We ran vdW-DF-C09 on monoclinic SnGa4Se7 in Pc (-0.5% uniaxial strain along [001]) and found that its theoretical minimum vertical band gap is 1.760 eV. As measured, unstrained SnGa4Se7 (Pc) has a band gap of 2.55 eV.
We ran HSE06@PBE on orthorhombic ordered Cd0.5Zn0.5S in Pmn21 and found that its theoretical minimum vertical band gap is 2.365 eV.
We ran DFT (PBEsol) on cubic Ba2TiSnO6 in Fm-3m and found that its length of lattice vector a is 8.117 Å, its density is 6.673 g/cm^3 and its ⟨d_NN⟩ is 2.166 Å.
We ran DFT (PBE) on rhombohedral B6Sb in R-3m (remark: without LO-TO splitting) and found that its top zone-centre optical mode is 964 1/cm.
When tetragonal Ba2HfTe4 in I4/mmm (+1.6% biaxial strain in the (001) plane) is calculated with DFT (PBEsol), the (001) out-of-plane strain is -0.872 %.
When monoclinic ordered HgS0.25Se0.75 in Cm is calculated with DFT-LDA (remark: doubtful), the Voigt–Reuss–Hill shear modulus is 14.46 GPa, the Hill Young's modulus E_H is 40.07 GPa, the Poisson's ratio (Voigt–Reuss–Hill average) is 0.385, the longitudinal sound speed in the polycrystalline material is 3.083 km s⁻¹, the transverse elastic wave velocity in the polycrystal is 1.332 km s⁻¹ and the θ_D from elastic constants is 148.8 K.
We ran PET-OMat-S (machine-learned potential) on SrLaGaO4 in I4mm (+1.5% biaxial strain in the (110) plane) and found that its average volume per atom is 13.9 Å³/atom.
When an isolated sheet of LuTlAsCl is calculated with PBE+D3(BJ), the mean 2D Young's modulus is 51.30 N/m.
When delta-WN in P-6m2 is calculated with PET-MAD-S 1.6 (machine-learned potential) (remark: without LO-TO splitting), the top zone-centre optical mode is 443 1/cm.
When tetragonal LuPb2VO6 in P4/mmm is calculated with DFT (r2SCAN), the heat of formation is -2.18 eV per atom.
We ran DFT (PBEsol) on monoclinic ordered AgTa0.5Nb0.5O3 in C2 (remark: doubtful: the cells may differ in a second way, such as a distortion that only some of them made, so their differences needn't come from the stated change) and found that its theoretical minimum vertical band gap is 1.474 eV.
When Al2Te3 in Cc is calculated with vdW-DF-cx (remark: doubtful), the electron effective mass is 0.39 m_0.
We ran DFT (PBEsol) on an isolated sheet of CdNi2Cl6 (on the lattice of MnNi2Cl6) and found that its IP is 6.52 eV.
We ran PBE+D3(BJ) on SrPbAsI in Pmm2 (remark: without LO-TO splitting) and found that its top zone-centre optical mode is 178 1/cm.
We ran WC on trigonal Ir2AgCuAl12 in P3m1 (at 10 GPa) and found that its density of states within about 0.4 eV of the Fermi energy is 0.340 states/eV per atom.
When wurtzite GaN in P63mc is calculated with optB88-vdW, the softest optical mode frequency at q = 0 (negative if unstable) is 131.5 1/cm.
When Au2ZnGeS4 in I-42m (at 4.5 GPa) is calculated with DFT (PBE), the average volume per atom is 20.6 Å³/atom.
When AgCoO2 in R-3m (on the lattice of NaCoO2) is calculated with DFT (r2SCAN), the elastic constant C33 is 388.0 GPa, the elastic constant C44 is 30.05 GPa and the Poisson's ratio (Voigt–Reuss–Hill average) is 0.411.
We ran DFT (PBE) on orthorhombic GaSb in Pmmn (remark: doubtful) and found that its lattice parameter b is 5.706 Å.
We ran DFT (PBEsol) on orthorhombic Ag4Cu3In3 in Amm2 (at 20 GPa) and found that its d_max from In to its first coordination shell is 2.837 Å and its volumetric change is -14.52 %.
When tetragonal Sr2BiNbO6 in I4/m is calculated with hybrid DFT (HSE06), the theoretical band gap is 3.10 eV.
When monoclinic B3N2P in Cm is calculated with GFN1-xTB (tight binding), the softest optical mode frequency at q = 0 (negative if unstable) is 227.0 1/cm.
We ran Tersoff (force field) on orthorhombic ordered Ge0.375Si0.625 in Amm2 (-2% biaxial strain in the (100) plane) and found that its strain energy per atom is 10.50 meV/atom and its half-trace of the in-plane stress tensor (compression negative) is -4.131 GPa.
When Hf3Zr3N4O6 in Cm (+2% uniaxial strain along [010]) is calculated with DFT (r2SCAN), the electron effective mass is 1.00 m_0.
When cubic Ti4PdPt3Sn4 in P-43m is calculated with DFT (PBEsol), the density is 9.699 g/cm^3, the ⟨d_NN⟩ is 2.646 Å, the length of lattice vector a is 6.149 Å and the mean bond length between the Sn site and its 4 nearest neighbours is 2.663 Å.
When orthorhombic FeCoNi in Amm2 is calculated with DFT (PBEsol), the magnetic moment is 1.56 μB per atom. Experiment gives Fe0.3333Co0.3333Ni0.3333 (alloy, Fm-3m) a saturation moment per atom of 1.7 μB (5 K, SQUID magnetometry).
When monoclinic ordered Sn0.5Ge0.5O2 in P21/c (+3% biaxial strain in the (001) plane) is calculated with MACE-MPA-0 (machine-learned potential), the average volume per atom is 11.5 Å³/atom.
We ran SCAN on rhombohedral ordered Mg0.2Cd0.8Se0.6Te0.4 in R3m and found that its orientationally averaged effective hole mass (harmonic average) is 0.279 m_0.
When tetragonal ordered Sn0.25Si0.75 in P-4m2 (on the lattice of GeSi3) is calculated with DFT (PBE) (remark: without LO-TO splitting), the top zone-centre optical mode is 518 1/cm.
We ran DFT (PBEsol) on BaReO3 in P63mc (+2% biaxial strain in the (0001) plane) and found that its (0001) out-of-plane strain is -0.125 %.
We ran MS2 on tetragonal Ti4TaC5 in I4/mmm (remark: doubtful: it includes the strain energy of another functional's geometry) and found that its heat of formation is -0.88 eV per atom.
We ran rigid-ion Morse (force field) on cubic Ba2ZrSnO6 in Fm-3m (at 8 GPa) and found that its relative enthalpy ΔH vs. the P4/mmm polymorph is -1.92 meV/atom.